Simulation summary

α-BaHfP2O8, uniaxially strained by +0.75% along [001]; HSE06; calculated smallest direct gap: 6.892 eV
LiCa2AgBr6 in #146, lattice fixed to that of LiCa2AgCl6; HSE06; calculated smallest direct gap: 5.015 eV
ZrGe2O6 in #162; PBEsol; calculated smallest direct gap: 3.718 eV
Cu2SnS3 in Cc; HISS; calculated smallest direct gap: 1.411 eV
ZnAl2Se4 in #111; HSE06; calculated smallest direct gap: 3.086 eV [experiment: ZnAl2Se4 (I-4): band gap = 3.52 eV (13 K, optical energy gap)]
post-perovskite CaPtO3; HSE06; calculated smallest direct gap: 3.211 eV
Li2HgSiTe4 in #121; HISS; calculated smallest direct gap: 1.952 eV
Cd2HgZnSe4 in #8, -0.8% (001) biaxial strain; LDA (remark: doubtful: the gap is so narrow that the bands may be crossed or inverted); calculated smallest direct gap: 0.041 eV
ScInS2 in #166, -1.5% (0001) biaxial strain; LDA; calculated smallest direct gap: 1.375 eV
MgGa2O4 in #63; r2SCAN+D4; calculated smallest direct gap: 3.917 eV
KAgHfF6 in P312; TPSSh; calculated smallest direct gap: 4.696 eV
Al2TeSe4 in #87, uniaxially strained by -2% along [110]; mBJ; calculated smallest direct gap: 2.167 eV
ordered In0.6Ga0.4As in #160, (0001)-plane biaxial strain: +3%, cell clamped out of plane; LDA (remark: doubtful: the gap is so narrow that the bands may be crossed or inverted); calculated smallest direct gap: 0.041 eV
Al3PAsSb in #44; HSE06; calculated smallest direct gap: 1.854 eV
CsMgI3 in #194; vdW-DF-cx; calculated smallest direct gap: 3.180 eV [experiment: band gap = 4.8 eV (CsNiCl3 type, approximate value)]
MgS in P42/mnm, on the lattice of MgSe; GW (G0W0@r2SCAN); calculated smallest direct gap: 4.730 eV
CsCl2 in #139, -1.5% strain along [100], no Poisson relaxation; HSE06; calculated smallest direct gap: 3.337 eV
BaSrCa2O2Te2 in #156, (0001)-plane biaxial strain: +3.6%, cell clamped out of plane; PBEsol; calculated smallest direct gap: 1.907 eV
KAlGeO4 in #82, lattice fixed to that of KAlSiO4; r²SCAN; calculated smallest direct gap: 5.020 eV
HgZnSe2 in Cm, at 2 GPa; r2SCAN+SOC; calculated smallest direct gap: 0.382 eV
LuFCl2 in #15, P = 8 GPa; HSE06; calculated smallest direct gap: 6.398 eV
BCl3 in #176, P = 4 GPa; DD-r2SCANH; calculated smallest direct gap: 7.814 eV
RbMgH2F in #123, uniaxially strained by +0.75% along [110]; PBEsol+D4; calculated smallest direct gap: 3.677 eV
BaSr2CaO4 in #65, -1.6% (001) biaxial strain; PBEsol; calculated smallest direct gap: 2.720 eV